DFT results

formula, space group, system, method, theoretical energy band gap [eV], experiment
Hf-Cu-Rh-In compound HfCuRhIn, F4̄3m, -, HSE06, 0.0, -
calcium gold zinc silicide CaAuZn₂Si, I4mm, -, rMS-RPBEl, 0.0, -
silver indium telluride AgInTe₂, P4̄m2, -, HSE06, 0.7, AgInTe2 (I-42d): band gap 1.0 eV (bulk)
MnNi3S4, P-43m, -, v2-sregTM, 0.0, -
cadmium tin selenide Cd₅Sn₃Se₈, R3̄m, -1.5% (0001) biaxial strain, r²SCAN, 0.0, -
Sr₂SeF₂, I4/mmm, -, HSE06, 4.1, -
PbMnBr₂I₂, C2/m, -, HSE06+D3(BJ), 3.2, -
CuPt-ordered InGaP2, R3m, -, HSE06, 1.5, "band gap 1.85 eV (CuPt-ordered, 298 K, ordered alloy, smallest gap observed)"
potassium indium chloride K₂InCl₅, C2, keeping the K₂InBr₅ lattice, HSE06, 5.0, -
sodium cadmium chloride Na₂CdCl₄, Cmmm, -, HSE06, 5.3, -
Al5P4Sb, I-4, -, HSE06, 2.1, -
GeSi₅, P3m1, external pressure of 1 GPa, M11, 5.1, -
radium strontium selenide RaSr₂Se₃, P3̄m1, -, DD-r2SCANH, 3.7, -
K2SeI4, I4/mmm, +2.25% shear strain between [001] and [110], DD-r2SCANH, 3.1, -
gallium aluminum nitride Ga₄AlN₅, R3m, -, optB86b-vdW, 2.1, "Al0.2Ga0.8N (alloy, P63mc): band gap 3.81 eV (film, photoluminescence peak)"
mercury zinc sulfide Hg₃Zn₅S₈, P3m1, -, HSE06, 1.4, -
Ba2IrNi, R3m, -, vdW-DF2, 0.0, -
titanium aluminum carbide Ti₆Al₂C, P6̄2m, keeping the Ti₆Ga₂C lattice, HSE12s, 0.0, -
BeZnSeTe, P3m1, at 1.5 GPa, mTASK, 2.8, -
Sc-Ru-Sn compound Sc₂Ru₃Sn, P3̄m1, -, HISS+SOC, 0.0, -
Hf-Au-Ga compound HfAu₆Ga, P4/mmm, -, HSE06, 0.0, -
GaAl2As2Sb, I-4m2, -, HSE06, 1.7, -
Lu, P63/mmc, +2% biaxial strain in the (11-20) plane, HSE06, 0.0, "unstrained Lu (P63/mmc): band gap 0 eV (a metal, no gap)"
MgZnHfTiN4, P2/m, +2.4% biaxial strain in the (001) plane, B1WC, 1.8, -